{"formula": "RuMo₂B₂", "sg": "No. 127", "xc": "DFT-r2SCAN", "magnetic moment [μB per atom]": 0.26}
{"formula": "TaRhO₄", "sg": "No. 74", "xc": "DFT-r2SCAN", "E_f [eV/atom]": -2.15}
{"formula": "Ge2SeS", "sg": "R3m", "xc": "DD-RSH-CAM with spin-orbit coupling", "calculated bandgap difference (lowest direct − fundamental, DD-RSH-CAM) [eV]": 0.07}
{"formula": "YLuRb₂O₄", "sg": "No. 58", "xc": "DFT-HSE06", "calculated band gap [eV]": 5.25}
{"formula": "BaNiS2", "sg": "Cmcm", "xc": "DFT-r2SCAN", "magnetic moment [μB per atom]": 0.00}
{"formula": "V₂MnK₂O₇", "sg": "No. 166", "xc": "r2SCAN+U", "remark": "the magnetic order is undecided", "largest site-resolved magnetic moment [μB]": 4.21, "μ_0M_s [T]": 0.28, "E(lowest non-FM order) − E(FM) [meV per magnetic atom]": 0.0}
{"formula": "Ag₂CsSb", "sg": "No. 141", "xc": "DFT-r2SCAN", "calculated minimum vertical gap between the valence and conduction bands [eV]": 1.04}
{"formula": "calcite-type SrCO₃", "xc": "DFT-HSE06", "V/N [Å3/atom]": 14.5, "lab value": "SrCO3 (Pnma): volume = 12.76 Å³/atom (diffraction)"}
{"formula": "CrSi2B2", "sg": "Pnnm", "xc": "DFT-PBE", "magnetic moment [μB per atom]": 0.00}
{"formula": "rutile VO₂", "xc": "DFT-PBE", "modulus of rigidity (G) [GPa]": 117, "elastic modulus (E) [GPa]": 298}
{"formula": "Cu₂GeS₃", "sg": "No. 36", "xc": "DFT-r2SCAN", "V/N [Å3/atom]": 18.3}
{"formula": "RhCo", "sg": "No. 221", "xc": "DFT-r2SCAN", "compression modulus [GPa]": 218}
{"formula": "NiTa₃Se", "sg": "No. 129", "xc": "r2SCAN+rVV10", "decomposition energy (negative if stable) [meV atom⁻¹]": 86, "DOS at the Fermi level [per eV per atom]": 0.47}
{"formula": "alpha-SnS", "xc": "DFT-r2SCAN", "E_f [eV/atom]": -0.49, "lab value": "formation enthalpy = -102 kJ/mol"}
{"formula": "Fe₂RbBr₂F₅", "sg": "No. 139", "xc": "r2SCAN+rVV10", "modulus of rigidity (G) [GPa]": 22.1, "elastic modulus (E) [GPa]": 54.9}
{"formula": "TcNiBa₂O₆", "sg": "No. 186", "xc": "DFT-r2SCAN", "largest site-resolved magnetic moment [μB]": 1.59, "μ_0M_s [T]": 0.26, "E(lowest non-FM order) − E(FM) [meV per magnetic atom]": 6}
{"formula": "NiKCl₃", "sg": "No. 194", "xc": "r2SCAN+U", "calculated band gap [eV]": 3.33}
{"formula": "CoNi₃O₄", "sg": "No. 221", "xc": "DFT-r2SCAN", "magnetic moment [μB per atom]": 0.00}
{"formula": "Fe₅CoO₈", "sg": "No. 17", "xc": "r2SCAN+U", "D_calc [g/cm³]": 5.19, "decomposition energy (negative if stable) [meV atom⁻¹]": -4}
{"formula": "Rb2K2O(O2)", "sg": "Pmmm", "xc": "derived from G0W0 from HSE06", "G0W0 correction to the HSE06 band gap [eV]": 1.25}
{"formula": "β-ZnCePO", "xc": "DFT-r2SCAN", "largest site-resolved magnetic moment [μB]": 0.90, "μ_0M_s [T]": 0.00, "E(lowest non-FM order) − E(FM) [meV per magnetic atom]": -4}
{"formula": "LiTeF₅", "sg": "No. 85", "xc": "DD-r2SCANH with spin-orbit coupling", "DD-r²SCANH direct–fundamental gap difference E_g,dir − E_g [eV]": 0.00}
{"formula": "Co2Mn2W3O13", "sg": "Cmm2", "xc": "DFT-PBE", "largest site-resolved magnetic moment [μB]": 3.83, "μ_0M_s [T]": 0.08, "E(lowest non-FM order) − E(FM) [meV per magnetic atom]": -32}
{"formula": "NiY", "sg": "No. 221", "xc": "DFT-r2SCAN", "magnetic moment [μB per atom]": 0.00}